Computed values

Calculations on WSi in Pm-3m with GGA-PBEsol yield a theoretical density of 12.64 g/cc, a mean NN distance of 2.625 Å, a lattice constant a of 3.031 Å and a ⟨d_NN⟩ (W site, 8-fold coordination) of 2.625 Å.
With PBEsol+D3, we obtain for fluorite-type BaF2 a calculated minimum vertical band gap of 6.968 eV. Experiment gives BaF2 (Fm-3m) a smallest direct gap of 11.0 eV (far-UV reflectance).
Calculations on Al2PAs in P-4m2 with PET-OMAD-S (machine-learned potential) yield a Voigt–Reuss–Hill shear modulus of 38.52 GPa, an E_VRH of 98.88 GPa, an elastic stiffness coefficient c11 of 137.0 GPa, an elastic stiffness coefficient c12 of 33.91 GPa, an elastic stiffness coefficient c13 of 58.68 GPa and an elastic stiffness coefficient c33 of 108.2 GPa.
With GGA-PBEsol, we obtain for Ta in Im-3m (ε_biax = +1% in the (001) plane) an electronic DOS in a window of about ±0.2 eV centered on the Fermi energy of 1.321 states/eV per atom, a mean Fermi velocity ⟨v_F⟩ of 6.058 10⁵ m/s, an isotropically averaged Drude plasma energy of 9.004 eV, an intraband plasma energy for polarisation parallel to the basal plane of 8.919 eV, a bare c-axis plasma frequency ω_p,c of 9.171 eV and a mean ρ_0 × λ over crystal directions of 4.163 10⁻¹⁶ Ω m². As measured, unstrained Ta (Im-3m) has a plasma energy of 7.2 eV (295 K, Drude fit) and a plasma energy of 6.2 eV.